compound	symmetry	case	theory	remark	result	measured
Pt3Se4Tl2	Fmmm	-	r²SCAN+rVV10	-	theoretical band gap Eg 0.28 eV	-
molybdenum triiodide	P-62m	-	r²SCAN+rVV10	-	volume 36.0 Å^3/atom	-
potassium hexafluoroniobate	Fm-3m	-	r2SCAN meta-GGA	-	volume 23.6 Å^3/atom	KNbF6 (P-4c2): volume 16.85 Å³/atom (diffraction)
BiPbPd3S2	R-3m	compare: mixture	GGA-PBE	-	V_atom (PBE) 21.75 Å^3/atom; ΔEf (PBE) -0.377 eV per atom	-
La2PdSe4	P4/mmm	-	r²SCAN+rVV10	-	magnetization M 0.00 μB per atom	-
Hf8Fe11Co4Zn	Pmm2	-	r2SCAN meta-GGA	-	ρ_calc 11.23 g/cm3; ΔE vs. competing phases 44 meV/atom; cohesive energy Ec 5.35 eV per atom; electronic DOS g(EF) 0.58 per eV per atom	-
SrGeO2Se	Cm	-	r²SCAN+rVV10	-	E_form -2.02 eV per atom	-
Li2VIO7	P-1	-	r²SCAN+U	-	volume 10.9 Å^3/atom	-
NbNiOs2	P4/mmm	-	r2SCAN meta-GGA	-	ρ_calc 15.79 g/cm3; cohesive energy Ec 6.99 eV per atom; electronic DOS g(EF) 0.724 per eV per atom	-
HfWIr2Si2	Pmn21	-	r2SCAN meta-GGA	-	magnetization M 0.00 μB per atom	-
Fe3Zn	Pm-3n	-	GGA-PBE	-	magnetization M 1.72 μB per atom	-
CSm3Tl	Pm-3m	-	r2SCAN meta-GGA	4f moments left out	magnetization M 0.00 μB per atom	-
BrISe8	P1	-	rev-vdW-DF2	-	theoretical direct band gap 0.98 eV	-
RbGdTe2	R-3m	-	GGA-PBE	-	E_form -1.41 eV per atom	-
CrCu2Se4Sn	Pm	-	r2SCAN meta-GGA	-	ρ_calc 5.99 g/cm3; ΔE vs. competing phases 103 meV/atom; cohesive energy Ec 3.48 eV per atom; electronic DOS g(EF) 0.35 per eV per atom	-
GaGeNa3O5	Pna2_1	-	r2SCAN meta-GGA	-	volume 13.5 Å^3/atom	-
Ag3Cs7Sn4	P-43m	-	GGA-PBE	-	theoretical direct band gap 0.48 eV	-
Cu3NaS2	C2/m	-	r²SCAN+rVV10	-	ρ_calc 4.82 g/cm3; ΔE vs. competing phases 35 meV/atom; cohesive energy Ec 3.78 eV per atom	-
Co7FeMn4Si4	Pmm2	-	r2SCAN meta-GGA	-	max. atomic moment 3.23 μB; saturation magnetisation μ_0M_s 1.25 T; magnitude of the spin polarisation P at the Fermi energy 100 %	-
Al2Ba3Sn2	Immm	-	r2SCAN meta-GGA	-	ρ_calc 4.62 g/cm3; ΔE vs. competing phases -12 meV/atom; cohesive energy Ec 3.47 eV per atom; electronic DOS g(EF) 0.35 per eV per atom	-
FNO2Si2	Cc	-	optB86b-vdW	-	ρ_calc 2.58 g/cm3; ΔE vs. competing phases 40 meV/atom	-
silver copper sulfide	Cmcm	-	r2SCAN meta-GGA	-	ρ_calc 6.14 g/cm3; ΔE vs. competing phases 12 meV/atom; cohesive energy Ec 3.42 eV per atom	density 6.33 g/cm³ (stromeyerite, calculated from X-ray cell)
NaMn3O6	Cm	-	GGA-PBE	-	E_form -1.70 eV per atom	-
Cl4CsRe	P4/mmm	-	r²SCAN+rVV10	-	magnetization M 0.00 μB per atom	-
rhombohedral cesium germanium trichloride	R3m	-	r²SCAN+rVV10	-	ρ_calc 3.37 g/cm3; ΔE vs. competing phases -16 meV/atom; cohesive energy Ec 3.35 eV per atom	CsGeCl3 (hexagonal): density 3.15 g/cm³ (298 K)
ThOI	P4/nmm	-	r²SCAN+rVV10	-	E_form -2.58 eV per atom	-
B2Cu2S3	R-3c	-	GGA-PBE	-	ρ_calc 4.46 g/cm3; ΔE vs. competing phases 303 meV/atom; cohesive energy Ec 4.11 eV per atom	-
Be4CoSc	Cmmm	-	r2SCAN meta-GGA	-	volume 10.7 Å^3/atom	-
AsS3	C2	-	r²SCAN+rVV10	-	ρ_calc 2.72 g/cm3; ΔE vs. competing phases 29 meV/atom; cohesive energy Ec 3.15 eV per atom	-
Cl5H9N2V2	Pm	-	HSE06 hybrid DFT	-	bandgap calculated with the HSE06 hybrid functional 4.24 eV	-
β-silver orthovanadate	-	-	an optimally tuned hybrid (PBE-based)	-	tuned short-range Fock exchange fraction α 35.4 %; spread of the Wannier function used for tuning 3.16 Å²	-
FMnO3P	P6_3mc	-	r²SCAN+rVV10	-	ρ_calc 3.52 g/cm3; ΔE vs. competing phases 16 meV/atom; cohesive energy Ec 5.21 eV per atom	-